DFT results

Mo3Al2C (P4132), +3% biaxial strain in the (110) plane
functional: TM
computed electronic band gap: 0.00 eV
lab value: unstrained Mo3Al2C (P4132): band gap = 0 eV (a metal, no gap)

Rh4Zr4Sb3As (P-43m, no. 215)
functional: SevenNet-l3i5 (machine-learned potential)
volume per atom: 20.9 Å3/atom